Calculated properties

With r2SCAN, we obtain for rhombohedral Ag1 In2 Ni2 Pd3 in R3m a V/N of 15.3 Å3/atom. With r2SCAN, we obtain for trigonal C5 Mo1 Si2 Ti2 in P3m1 a V/N of 12.0 Å3/atom. Calculations on orthorhombic In2 O3 in Cmc2_1 (-3% isotropic strain within the (001) plane) with PET-MAD-S 1.6 (machine-learned potential) yield a V/N of 18.2 Å3/atom. Experimentally, unstrained In2 O3 (R-3c) has a volume of 12.61 Å³/atom (diffraction). Calculations on orthorhombic Co2 Cu4 Pt1 in Imm2 with PBEsol yield a V/N of 11.7 Å3/atom. With r2SCAN+D3(BJ)-ATM, we obtain for monoclinic C4 O2 Se4 in P2_1/c (3 GPa) a V/N of 16.3 Å3/atom. With SCAN+rVV10, we obtain for hexagonal Pd3 Sn1 in P6_3/mmc a V/N of 15.8 Å3/atom. In experiments on Pd3 Sn1 (Pm-3m), the volume is 15.61 Å³/atom (diffraction). Calculations on orthorhombic C2 N4 Ti3 Zr3 in Pmm2 (ε_[010] = +2.4%, uniaxial) with PBEsol yield a V/N of 11.0 Å3/atom. Calculations on FeCo5Al4 in P4/mmm (at 15 GPa) with r2SCAN yield a V/N of 10.6 Å3/atom. Calculations on monoclinic Al4 Ir3 Rh1 in P2/m with PET-MAD-S 1.6 (machine-learned potential) yield a V/N of 13.8 Å3/atom. Calculations on orthorhombic Al1 In4 P3 Sb2 in Imm2 (2 GPa) with r2SCAN yield a V/N of 27.2 Å3/atom. With HSE06, we obtain for rhombohedral Cd1 Se4 Te1 Zn4 in R3m (+2% isotropic strain within the (0001) plane) a V/N of 26.0 Å3/atom. With r2SCAN, we obtain for monoclinic Cu2 In2 Se5 Zn1 in Cm a V/N of 24.2 Å3/atom. Calculations on Sr2GeO4 in P21/c with MACE-MPA-0 (machine-learned potential) yield a V/N of 15.4 Å3/atom. Calculations on Sn9Si7 in P3m1 with MACE-MPA-0 (machine-learned potential) yield a V/N of 28.4 Å3/atom. With HSE06+D3(BJ), we obtain for C12H12S4 in P21/c (at 2 GPa) a V/N of 9.0 Å3/atom. Measurements on C12H12S4 (P21/c) at ambient pressure find a volume of 10.66 Å³/atom (296 K, diffraction). With PBEsol, we obtain for tetragonal Pd2 Pt1 W1 in I4/mmm a V/N of 14.7 Å3/atom.